Q: What does r2SCAN meta-GGA give for tetragonal InTl₂NaSe₄ [I422, #97]?
A: The ρ_calc is 6.56 g/cm^3 and the cohesive energy of the solid is 2.69 eV/atom.

Q: What does r²SCAN+rVV10 give for monoclinic Cu(OH)F (copper hydroxide fluoride) [P2₁, #4]?
A: The calculated smallest direct gap is 1.40 eV.

Q: What does r2SCAN meta-GGA give for cubic RbBiF₆ (rubidium hexafluorobismuthate) [Fm3̄m, #225]?
A: The total magnetic moment per atom is 0.00 Bohr magnetons per atom.

Q: What does HSE06+D3 give for tetragonal Bi₂O₃ (bismuth(III) oxide) [P4/nmm, #129]?
A: The formation enthalpy is -1.06 eV/atom.
In the lab, Bi2O3 (P21/c) shows a formation enthalpy of -578 kJ/mol (298 K).

Q: What does r2SCAN meta-GGA give for orthorhombic Rh₅B [Cmcm, #63]?
A: The formation enthalpy is -0.10 eV/atom.

Q: What does r2SCAN meta-GGA give for rhombohedral Pd₂ThLu₂ [R3̄, #148]?
A: The formation enthalpy is -0.67 eV/atom.

Task: estimate the r²SCAN+U result for rhombohedral Pt₃Mn₂O₈ [R3̄m, #166].
Answer: volume per atom 12.2 Å^3/atom

Q: What does r2SCAN meta-GGA give for tetragonal MoRb₂F₅ [P4/mmm, #123]?
A: The total magnetic moment per atom is 0.00 Bohr magnetons per atom.

Task: estimate the r2SCAN meta-GGA result for AgFeS2 [R3m].
Answer: volume per atom 20.9 Å^3/atom
Experimentally, AgFeS2 (I-42d) has a volume of 20.62 Å³/atom (diffraction).

Task: estimate the HSE06 hybrid DFT result for Pb2ZrTiO6 [I4mm].
Answer: calculated VBM–CBM gap 3.41 eV

Q: What does HSE06 hybrid DFT give for α-lithium nitridoborate?
A: The total magnetic moment per atom is 0.00 Bohr magnetons per atom.

Task: estimate the r²SCAN+rVV10 result for KCaSb [F-43m].
Answer: volume per atom 38.5 Å^3/atom

Q: What does r2SCAN meta-GGA give for YNi3ZnB [P6/mmm]?
A: The formation enthalpy is -0.53 eV/atom.

Q: What does r²SCAN+rVV10 give for BaHgS2 [Pmc21]?
A: The volume per atom is 27.8 Å^3/atom.
As measured, it has a volume of 27.86 Å³/atom (296 K, diffraction).

Q: What does GGA-PBE give for alpha-cesium chromium triiodide?
A: The ρ_calc is 4.58 g/cm^3, the formation energy with respect to competing phases is 65 meV atom⁻¹, the cohesive energy of the solid is 2.56 eV/atom and the DOS at the Fermi level is 0.56 per eV per atom.

Task: estimate the r2SCAN meta-GGA result for tetragonal ThMn₂RaO₆ [P4/mmm, #123].
Answer: ρ_calc 8.86 g/cm^3, formation energy with respect to competing phases 73 meV atom⁻¹, cohesive energy of the solid 5.94 eV/atom and DOS at the Fermi level 0.12 per eV per atom